DFT-HSE06 run on CoB2O4 (space group C2/c) (remark: not the ground state) finished: calculated band-gap energy = 4.0 eV
LAK run on HfPt2Ni (space group P4/mmm) finished: N(E) within ~0.4 eV of E_F = 0.213 states/eV per atom
DFT (LDA) run on AlCo5 (space group Cmmm) finished: net magnetization = 1.1 μB per atom
optB88-vdW run on ordered Rb1.25K0.75S (space group Pm) finished: atomic volume = 33 Å³ per atom
PET-OMat-S (machine-learned potential) run on RbNbO3 (space group P4mm) finished: atomic volume = 17 Å³ per atom; vs lab value: RbNbO3 (P-1): volume = 17.24 Å³/atom (diffraction)
DFT-PBEsol run on Zr2Nb3Sc (space group P-62m) finished: N(E) within ~0.2 eV of E_F = 1.198 states/eV per atom, Drude plasma energy ħω_p averaged over directions = 4.039 eV, intraband plasma energy for polarisation parallel to the basal plane = 4.164 eV, c-axis Drude plasma frequency = 3.777 eV, orientationally averaged ρλ figure of merit = 10.43 10⁻¹⁶ Ω m², ab-plane ρ × λ = 10.12 10⁻¹⁶ Ω m²
PET-MAD-S 1.6 (machine-learned potential) run on Mg4TiAg (space group P4/mmm) finished: C44 = 58.55 GPa, Poisson's ratio from the Hill-averaged bulk and shear moduli = 0.304, longitudinal wave velocity of the polycrystalline aggregate = 4.888 km s⁻¹, polycrystalline transverse sound velocity = 2.592 km s⁻¹, Debye characteristic temperature from elastic data = 318.9 K
DFT-PBEsol run on Nb3Zn (space group Pm-3m), on the lattice of Zr3Zn finished: N(E) within ~0.2 eV of E_F = 1.505 states/eV per atom, mean Fermi velocity ⟨v_F⟩ = 2.932 10⁵ m/s, Drude plasma energy ħω_p averaged over directions = 5.433 eV, orientationally averaged ρλ figure of merit = 6.678 10⁻¹⁶ Ω m²
DFT-PBEsol run on AlGa6P3Sb4 (space group R3m) finished: lowest optical phonon frequency at Γ (imaginary shown as negative) = 28.69 cm-1, Tr(κ_L)/3 at 300 K = 13.66 W/m·K, lattice thermal conductivity perpendicular to the c axis at 300 K = 15.51 W/m·K, phonon thermal conductivity along the c-axis at 300 K = 9.961 W/m·K, average lattice thermal conductivity of the isotopically pure crystal at 300 K = 13.88 W/m·K
GW (G0W0@PBE) run on Al2GaP3 (space group P3m1) finished: calculated band-gap energy = 2.2 eV
DFT-r2SCAN run on Sn4NiPd (space group P4/mmm) finished: unit-cell edge length a = 4.489 Å, length of lattice vector c = 6.373 Å, density = 8.275 g cm⁻³, mean nearest-neighbor separation = 2.731 Å, average distance from Pd to its 8 nearest neighbors = 2.786 Å
DFT-HSE06 run on Sr4As2O (space group I4mm) finished: calculated minimum vertical band gap = 1.891 eV
DFT-r2SCAN run on Al2MgSe4 (space group I-42m) finished: unit-cell edge length a = 5.462 Å, length of lattice vector c = 11.87 Å, density = 3.697 g cm⁻³, mean nearest-neighbor separation = 2.433 Å, minimum first-shell distance around Mg = 2.565 Å, maximum first-shell bond length around magnesium = 2.565 Å
MACE-MPA-0 (machine-learned potential) run on CaMgPH (space group R-3m) finished: atomic volume = 19 Å³ per atom
optPBE-vdW run on Hg2BeSe3 (space group Cmc2_1) (remark: doubtful: the gap is so narrow that the bands may be inverted) finished: direction-averaged hole mass m_h (harmonic mean) = 0.087 m_e
DFT-PBEsol run on CuGeF6 (space group P-1) finished: Voigt–Reuss–Hill shear modulus = 26.82 GPa, E_VRH = 62.41 GPa, maximum site-projected spin moment = 0.750 Bohr magnetons, Poisson's ratio from the Hill-averaged bulk and shear moduli = 0.163, longitudinal wave velocity of the polycrystalline aggregate = 3.930 km s⁻¹, polycrystalline transverse sound velocity = 2.493 km s⁻¹
DFT-PBEsol run on Y4MgSe7 (space group Cm), +3% uniaxial strain along [010], other dimensions held finished: ΔE vs. the undeformed cell = 8.478 meV atom⁻¹, tension-positive uniaxial stress = 3.616 GPa
DFT-HSE06 run on PtSnO4 (space group I4_1md) finished: calculated minimum vertical band gap = 2.710 eV
GW (G0W0@HSE06) run on Cu2BaSe2 (space group P-3m1), on the lattice of SrCu2Se2 finished: calculated minimum vertical band gap = 1.773 eV; vs lab value: unstrained Cu2BaSe2 (Pnma): band gap = 1.63 eV (diffuse reflectance)
DFT-HSE06 run on InAl7N8 (space group P3m1) finished: calculated band-gap energy = 2.6 eV
DFT-r2SCAN run on CuPd2Nb (space group P4/mmm) finished: calculated band-gap energy = 0.0 eV
PET-OMAD-S (machine-learned potential) run on In3AlSbN3 (space group Pmm2) finished: atomic volume = 18 Å³ per atom
r2SCAN+rVV10 run on SnMgS2 (space group P6_3mc) (remark: without LO-TO splitting) finished: top zone-centre optical mode = 378 cm-1
DFT-r2SCAN run on AgAl3As2Te2 (space group P-4m2), -0.8% biaxial strain in the (100) plane (remark: doubtful) finished: ε_s = 10